We ran DFT (r2SCAN) on Al3B2 (space group R-3m, #166) and found that its mass density is 2.89 g/cc, its energy above the lowest-energy combination of other phases is 57 meV/atom, its energy of cohesion is 4.61 eV per atom and its electronic DOS g(E_F) is 0.26 per eV per atom. We ran hybrid DFT (HSE06) on P3NO9 (space group Cc, #9) and found that its calculated band gap is 4.0 eV. When TlRb3I4 (space group R-3m, #166) is calculated with r²SCAN+rVV10, the modulus of rigidity (G) is 6 GPa and the elastic modulus is 16 GPa. We ran PBE0 on ThSiO4 (space group I41/amd, #141) and found that its calculated band gap is 7.7 eV. When PdZrB (space group Cmcm, #63) is calculated with DFT (r2SCAN), the V/N is 14 Å³/atom. We ran DFT (r2SCAN) on Ge2NbO6 (space group C2/m) and found that its net magnetization is 0.0 μB per atom. When Na2RuO4 (space group Fddd) is calculated with DFT (r2SCAN), the V/N is 15 Å³/atom. Experimentally, Na2RuO4 (P21/c) has a volume of 12.79 Å³/atom (diffraction). When the Al2Ti4N(01-13) surface (space group P-3m1, #164) is calculated with DFT (r2SCAN), the electron work function is 3.9 eV.